crystal & space group & system & theory & formation energy [eV/atom] & experiment \\
\hline
Ba1 P2 Pd4 & Cmmm & - & r2SCAN meta-GGA & -0.74 & - \\
C4 Hf1 Ta3 & Pm-3m & - & DFT-LDA & -0.79 & - \\
Tb3Pt2In3 & P-62m & - & r2SCAN meta-GGA & -1.02 & - \\
Cs2 Sn1 Te4 Zn1 & I-42m & - & r2SCAN+rVV10 & -0.80 & - \\
In1 Ni4 U1 & F-43m & - & r2SCAN meta-GGA & -0.24 & - \\
Bi1 Sc2 Se1 & R-3m & - & DFT (PBEsol) & -1.19 & - \\
Au1 Ga15 Ir24 La8 & Cmm2 & - & r2SCAN meta-GGA & -0.71 & - \\
N4 Y1 Zr3 & R-3m & - & r2SCAN meta-GGA & -1.95 & - \\
Ag5 Al1 Mg2 & Pbam & - & DFT-LDA & -0.21 & - \\
tristrontium silicate (Sr$_3$SiO$_5$) & I4/mcm & - & r2SCAN meta-GGA & -3.21 & - \\
Mg40 N32 Sr1 Zn7 & Imm2 & - & r2SCANh & -0.68 & - \\
Ca2 N2 Pb1 & P4$_2$/mbc & - & r2SCAN meta-GGA & -0.63 & - \\
GaVO3 & P-1 & - & r2SCAN+U & -2.35 & - \\
Cr1 Mn1 Zr1 & Pm & - & r2SCAN meta-GGA & -0.03 & - \\
Al1 Cu1 S1 Se1 & I2$_1$2$_1$2$_1$ & - & r2SCANh & -0.91 & - \\
Th5Cu6 & Cmmm & - & r2SCAN meta-GGA & -0.14 & - \\
Ge1 Ir2 Nb2 Si1 & P2$_1$/c & - & r2SCAN meta-GGA & -0.76 & - \\
Hg1 O4 Zn3 & Pmn2$_1$ & - & r2SCANh & -1.29 & - \\
K2SrTh2Mo6O24 & P-1 & - & HSE06 hybrid DFT & -2.43 & - \\
Ag8 Rh1 & I4/mmm & - & r2SCAN meta-GGA & 0.08 & - \\
Sc5Sb3 & P63/mcm & - & r2SCAN meta-GGA & -0.96 & Sc5Sb3 (Pnma): formation enthalpy = -763.2 kJ/mol, or -0.9888 eV/atom (powder, 298 K, high-temperature direct synthesis calorimetry) \\
Fe3 Ga3 Si2 & P-1 & - & r2SCAN meta-GGA & -0.04 & - \\
half-Heusler HfCoSb & - & non-spin-polarized & r2SCAN meta-GGA & -0.69 & - \\
Bi1 Rh1 Te1 & P2$_1$3 & - & r2SCAN+rVV10 & -0.44 & - \\